{"compound": "Sc2RuPt3Si4", "space_group": "P-4m2", "method": "r²SCAN", "computed energy band gap [eV]": 0.0}
{"compound": "KCaZnF6", "space_group": "Imma", "method": "HSE06", "computed energy band gap [eV]": 2.0}
{"compound": "SrGa2Sb2O7", "space_group": "R32", "method": "HSE06", "computed energy band gap [eV]": 4.3}
{"compound": "LaGdS3", "space_group": "Pnma", "method": "HSE06", "computed energy band gap [eV]": 1.6}
{"compound": "Bi3Te", "space_group": "Pmmn", "method": "r2SCAN+rVV10", "computed energy band gap [eV]": 0.0, "measured": "Bi3Te (phase not stated): band gap 0 eV (a metal, no gap)"}
{"compound": "MnAs2O6", "space_group": "P-31m", "method": "HSE06", "computed energy band gap [eV]": 3.7}
{"compound": "Rb3P11", "space_group": "Pbcn", "method": "HSE06", "computed energy band gap [eV]": 2.6}
{"compound": "Sr2Pd4InGe3", "space_group": "P-4m2", "method": "r²SCAN", "computed energy band gap [eV]": 0.0}
{"compound": "KYbAsO4", "space_group": "R-3", "method": "HSE06", "computed energy band gap [eV]": 1.3}
{"compound": "Sr3Mg2Cu2As4", "space_group": "P-3m1", "method": "HSE06", "computed energy band gap [eV]": 1.0}
{"compound": "C8H6Cl2CuN2", "space_group": "C2/m", "method": "r2SCAN+rVV10", "computed energy band gap [eV]": 1.4}
{"compound": "CuCo3S8", "space_group": "R-3", "method": "r²SCAN", "computed energy band gap [eV]": 0.0}
{"compound": "C22H24N2O18", "space_group": "P-1", "method": "HSE06", "computed energy band gap [eV]": 4.2}
{"compound": "TcClF3", "space_group": "Cmmm", "method": "HSE06", "computed energy band gap [eV]": 2.9}
{"compound": "YCuSnTe3", "space_group": "P21/m", "method": "HSE06", "computed energy band gap [eV]": 1.1}
{"compound": "MnGeTe3", "space_group": "R-3", "method": "HSE06", "computed energy band gap [eV]": 0.0}
{"compound": "Rb2CePd3F12", "space_group": "R-3m", "method": "HSE06", "computed energy band gap [eV]": 3.2}
{"compound": "AgScF4", "space_group": "P21/c", "method": "HSE06", "computed energy band gap [eV]": 4.2}
{"compound": "samarium(III) metaphosphate", "space_group": "C2221", "method": "HSE06", "remark": "4f levels left out", "computed energy band gap [eV]": 7.5}
{"compound": "Sc2HfZr4", "space_group": "R3m", "method": "r²SCAN", "computed energy band gap [eV]": 0.0}
{"compound": "YSeS", "space_group": "P21/c", "method": "HSE06", "computed energy band gap [eV]": 0.0}
{"compound": "CsBiNb2O7", "space_group": "Pmc21", "method": "HSE06", "computed energy band gap [eV]": 4.0}
{"compound": "NaLiPuO3", "space_group": "P21/m", "method": "r²SCAN", "computed energy band gap [eV]": 0.8}
{"compound": "CdC4N2H4Cl2", "space_group": "C2/m", "method": "GW (G0W0@r2SCAN)", "computed energy band gap [eV]": 5.3}
{"compound": "PbOsF6", "space_group": "P-1", "method": "HSE06", "computed energy band gap [eV]": 2.3}
{"compound": "Cs2VBr2Cl4", "space_group": "I4/mmm", "method": "HSE06", "computed energy band gap [eV]": 2.0}
{"compound": "Rb3BaPu2O9", "space_group": "Cm", "method": "HSE06", "computed energy band gap [eV]": 2.4}
{"compound": "AsP", "space_group": "C2/m", "method": "HSE06", "computed energy band gap [eV]": 0.4, "measured": "AsP (alloy, Cmce): band gap 0.23 eV (FTIR absorption)"}
{"compound": "Na7Al3O8", "space_group": "P-1", "method": "HSE06", "computed energy band gap [eV]": 4.5}
{"compound": "CoAl2S4", "space_group": "Fd-3m", "method": "HSE06", "computed energy band gap [eV]": 2.4}
{"compound": "ordered LaSe0.25S0.75", "space_group": "Pm-3m", "method": "HSE06", "computed energy band gap [eV]": 0.0}
{"compound": "TlUOBr4", "space_group": "C2/m", "method": "HSE06", "computed energy band gap [eV]": 2.7}